{"formula": "InGaSb2", "sg": "P3m1", "xc": "PBEsol", "remark": "without LO-TO splitting", "highest phonon wavenumber at q = 0 (without LO–TO splitting) [cm^-1]": 205}
{"formula": "Ta4As3P", "sg": "C2", "case": "neutral Ta vacancy (site 2 of 3), 32-atom cell", "xc": "r2SCAN", "remark": "doubtful", "calculated HOMO-LUMO energy gap ΔEHL [eV]": 0.000}
{"formula": "MoTe4Br", "case": "neutral molybdenum vacancy (V_Mo) in a sheet, supercell size: 36 atoms", "xc": "revTPSS", "E_vac − E_VBM [eV]": 5.02}
{"formula": "MoP2", "sg": "C2/m", "case": "(100)-oriented surface, d_slab = 3.7 Å", "xc": "PBEsol", "electronic density of states near the Fermi level (within about 0.2 eV) [states/eV per atom]": 0.642}
{"formula": "Pt4NiSi5", "sg": "P3m1", "case": "Al substituting for Si (site 2 of 5), 20% Al", "xc": "PBE", "electronic density of states near the Fermi level (within about 0.4 eV) [states/eV per atom]": 0.373}
{"formula": "CaLa5", "sg": "C2/m", "xc": "PET-OMat-S (machine-learned potential)", "average volume per atom [Å³/atom]": 38.0}
{"formula": "beta-Ge3N4", "case": "neutral nitrogen vacancy (V_N) (site 2 of 2), supercell size: 28 atoms", "xc": "PBE", "remark": "doubtful: the moment doesn't fit the electron count, so bands are partly filled on this k-mesh", "net magnetic moment of the simulation cell (spin only) [Bohr magnetons]": 0.519, "highest spin moment of any atom [Bohr magnetons]": 0.065}
{"formula": "AuCrO2", "sg": "R-3m", "xc": "WC", "highest spin moment of any atom [Bohr magnetons]": 2.838}
{"formula": "Cu2Cd3Sn3O8", "sg": "C2", "case": "Al substituting for Sn (site 2 of 2), 1 in 6", "xc": "MACE-MPA-0+D3(BJ) (machine-learned potential)", "substitutional energy [eV]": -2.45}
{"formula": "NbV2MoO6", "sg": "R3", "xc": "PBEsol", "remark": "doubtful", "highest spin moment of any atom [Bohr magnetons]": 1.576}
{"formula": "CsCl-type FeAl", "case": "(110)-oriented surface, d_slab = 8.1 Å", "xc": "PBE", "work function [eV]": 4.57}
{"formula": "W2Se3S", "sg": "Cm", "case": "2D sheet, 2 monolayers", "xc": "LDA", "remark": "doubtful", "E_vac − E_CBM [eV]": 4.04}
{"formula": "CoNiSi4", "sg": "R-3m", "xc": "r2SCAN", "electronic density of states near the Fermi level (within about 0.4 eV) [states/eV per atom]": 0.186}
{"formula": "ScInAlGaO6", "sg": "R3", "xc": "PBEsol", "electron effective mass [m_0]": 0.35}
{"formula": "IrCo3Si4", "sg": "R3", "xc": "r2SCAN", "length of lattice vector a [angstrom]": 6.340, "c lattice constant [angstrom]": 7.793}
{"formula": "chromatite (CaCrO4)", "case": "neutral chromium antisite on the calcium site (Cr_Ca), supercell size: 36 atoms", "xc": "r²SCAN0", "calculated HOMO-LUMO energy gap ΔEHL [eV]": 2.105, "net magnetic moment of the simulation cell (spin only) [Bohr magnetons]": 4, "highest spin moment of any atom [Bohr magnetons]": 2.849}
{"formula": "rock-salt KCl", "sg": "Fm-3m", "xc": "PBE", "length of lattice vector a [angstrom]": 6.359, "volumetric mass density [g/cm³]": 1.926, "average nearest-neighbor distance [angstrom]": 3.179, "mean bond length at the K site for 6-fold coordination [angstrom]": 3.179, "observed": "a = 6.29 Å (face-centered cubic, powder), density 1.98 g/cm³ (specific gravity)"}
{"formula": "ferroelectric LiTaO3", "sg": "R3c", "case": "(11-20)-oriented surface, d_slab = 10.3 Å", "xc": "PBEsol", "average nearest-neighbor distance [angstrom]": 1.897, "z_max − z_min of the slab's atomic positions [angstrom]": 9.680, "min. internuclear distance [angstrom]": 1.794}
{"formula": "Nb4V2C3N3", "sg": "C2/m", "case": "(100)-oriented surface, d_slab = 4.6 Å", "xc": "PBEsol", "average nearest-neighbor distance [angstrom]": 2.030, "z_max − z_min of the slab's atomic positions [angstrom]": 3.123, "min. internuclear distance [angstrom]": 1.957}
{"formula": "TiO2(B)", "case": "(001)-oriented surface, d_slab = 12.7 Å", "xc": "Buckingham (force field)", "surface energy [J/m2]": 1.04, "observed": "TiO2 (rutile, P42/mnm): mean surface energy 2.2 J/m² (calorimetry)"}
{"formula": "MgPbO3", "sg": "R3c", "xc": "MACE-MPA-0+D3(BJ) (machine-learned potential)", "average volume per atom [Å³/atom]": 12.2}
{"formula": "YOI", "sg": "P4/nmm", "xc": "PBE+D3(BJ)", "length of lattice vector a [angstrom]": 3.914, "c lattice constant [angstrom]": 9.112, "volumetric mass density [g/cm³]": 5.515, "average nearest-neighbor distance [angstrom]": 2.612, "average spacing between neighboring layers [angstrom]": 9.112, "observed": "a = 3.92 Å"}
{"formula": "Ca2Y2CAs2", "sg": "P-6m2", "case": "(11-20) surface, 10.4 Å film", "xc": "LDA", "remark": "doubtful: it includes the strain energy of another functional's geometry", "surface energy [J/m2]": 0.94}
{"formula": "Ge3Si11", "sg": "Cm", "case": "neutral germanium vacancy (V_Ge) (site 3 of 3), supercell size: 56 atoms", "xc": "PBEsol", "remark": "doubtful", "net magnetic moment of the simulation cell (spin only) [Bohr magnetons]": 0.103, "highest spin moment of any atom [Bohr magnetons]": 0.011}